Calculated properties

Within PBEsol, In6SbPTe4 [C2/m] is found to have a lowest optical phonon frequency at Γ (imaginary shown as negative) of 43.90 1/cm.
MgLu2SnO6 [R-3] (constrained to the MgLa2SnO6 lattice) was studied in HSE06, where its calculated lowest direct band-gap energy E_dir equals 5.110 eV.
Within PBEsol, HfTiCo2W2 [Imm2] is found to have a DOS within ~0.2 eV of E_F of 1.239 states/eV per atom, a G_Hill of 80.81 GPa, a Hill-averaged Young's modulus of 216.2 GPa, a VRH Poisson's ratio of 0.338, a polycrystalline longitudinal elastic wave velocity v_l of 4.991 km/s and an aggregate shear-wave velocity V_S of 2.472 km/s.
NaSbS [P2_1/m] was studied in HSE06, where its calculated lowest direct band-gap energy E_dir equals 0.178 eV.
Fr6O2IBr [P-6m2] was studied in r2SCAN+D3(BJ)-ATM (remark: doubtful: it includes the strain energy of another functional's geometry), where its ΔH_f equals -1.51 eV/atom.
Within r2SCAN+rVV10, ZrNI [P4/nmm] is found to have a volume per atom of 22.0 Å³ per atom.
CaBiS2Br [C2/m] (+2% isotropic strain within the (010) plane) was studied in HSE06, where its calculated band gap E_g equals 2.76 eV.
Within EV93, 15R-ZnS (+1.6% isotropic strain within the (0001) plane) is found to have a calculated lowest direct band-gap energy E_dir of 2.808 eV. Measurements on unstrained ZnS (β, zincblende, F-43m) find a band gap of 3.84 eV.
TaNb2Au6 [R-3m] (pressurized to 4 GPa) was studied in PBEsol, where its lowest optical phonon frequency at Γ (imaginary shown as negative) equals 53.89 1/cm.
Within PBEsol, CsSiTe3 [P-1] is found to have a lowest optical phonon frequency at Γ (imaginary shown as negative) of 37.49 1/cm.
Within PET-OMAD-S (machine-learned potential), Ga3B2Bi5 [I-4m2] is found to have a C44 of 28.38 GPa, a VRH Poisson's ratio of 0.312, a polycrystalline longitudinal elastic wave velocity v_l of 3.207 km/s, an aggregate shear-wave velocity V_S of 1.678 km/s and a θ_D from elastic constants of 186.7 K.
CdYAuGa [F-43m] was studied in HSE06 (remark: without LO-TO splitting), where its highest Γ-point phonon frequency equals 167 1/cm.
Within PBEsol, ZnGa2SSe3 [P1] is found to have a direction-averaged hole mass m_h (harmonic mean) of 0.309 m_e, a G_Hill of 27.13 GPa, a Hill-averaged Young's modulus of 67.51 GPa, a VRH Poisson's ratio of 0.244, a polycrystalline longitudinal elastic wave velocity v_l of 4.027 km/s and an aggregate shear-wave velocity V_S of 2.343 km/s.
Within r2SCAN+D3(BJ)-ATM, LaPO4 [I41/a] (on the lattice of LaAsO4) is found to have a static relative permittivity of 22.1. As measured, unstrained LaPO4 (P21/c) has a static permittivity of 11.1 (ceramic, at microwave frequency).
Ba2Mg [I4/mmm] (constrained to the Ba2Al lattice) was studied in LDA (remark: doubtful: it relaxed to a cell whose proportions differ from the given one's by over 8%), where its DOS within ~0.2 eV of E_F equals 1.266 states/eV per atom and its ⟨v_F⟩ equals 3.427 10⁵ m/s.
Nb5Ru [P4/mmm] (-0.8% uniaxial strain along [100]) was studied in PET-OMat-S (machine-learned potential), where its volume per atom equals 17.5 Å³ per atom.
YSc2Rh3 [P4/mmm] was studied in r2SCAN, where its volume per atom equals 17.6 Å³ per atom.
CsMnSe2 [I-4m2] was studied in BEEF-vdW, where its DOS within ~0.2 eV of E_F equals 0.602 states/eV per atom, its ⟨v_F⟩ equals 2.581 10⁵ m/s, its spin polarisation near the Fermi level equals 100 % and its maximum local spin moment equals 3.872 Bohr magnetons.
Cd5Se2Te3 [R3m] was studied in r2SCAN, where its ΔH_f equals -0.63 eV/atom.
Sb3GaS3Se3 [R3] was studied in HLE16, where its electron effective mass m* equals 0.64 m_e.
Within r2SCAN, MgTiIrAl [F-43m] is found to have a K_0 of 162 GPa.
Within PBEsol+D3, RbSbTe2 [R-3m] is found to have a calculated lowest direct band-gap energy E_dir of 1.115 eV.
Within PET-OMat-S (machine-learned potential), ZrNbSn [I4/mmm] is found to have a volume per atom of 21.5 Å³ per atom.
Sc2AlF9 [P-3m1] (-2.4% equibiaxial strain in (0001), other strain components zero) was studied in r2SCAN, where its lowest optical phonon frequency at Γ (imaginary shown as negative) equals -67.74 1/cm, its direction-averaged optical dielectric constant equals 2.058, its isotropically averaged refractive index n(λ → ∞) equals 1.435 and its Δn (n_e − n_o) equals 0.010.
rhombohedral perovskite LaAlO3 (+2.4% axial strain in the [1-100] direction) was studied in r2SCAN50+SOC, where its calculated lowest direct band-gap energy E_dir equals 8.196 eV. In experiments on unstrained LaAlO3 (R-3c), the band gap is 5.6 eV (single crystal, optical measurement).
Within r2SCAN, HfNiSi4 [C2/m] is found to have a DOS within ~0.4 eV of E_F of 0.329 states/eV per atom and a frequency of the highest optical mode at Γ in the computed cell of 446.4 1/cm.
Within HSE06, L21 TiCu2Al (+1% isotropic strain within the (110) plane) is found to have a calculated band gap E_g of 0.00 eV.
Within LDA, Ca2Os2Ge2C [C2/m] (on the lattice of Ca2Fe2Ge2C) is found to have a DOS within ~0.2 eV of E_F of 0.347 states/eV per atom.
Within HSE06, MgCd4O5 [I4/m] (-2% isotropic strain within the (100) plane) (remark: without LO-TO splitting) is found to have a highest Γ-point phonon frequency of 468 1/cm.
Gd2MnFe2 [Immm] was studied in PBEsol, where its volume per atom equals 17.0 Å³ per atom.
Within AM05, SrLu2S2H4 [I4/mmm] (-0.5% axial strain in the [100] direction) is found to have a volume per atom of 14.1 Å³ per atom.
Within PBEsol, L21 ScCu2Al is found to have a calculated band gap E_g of 0.00 eV.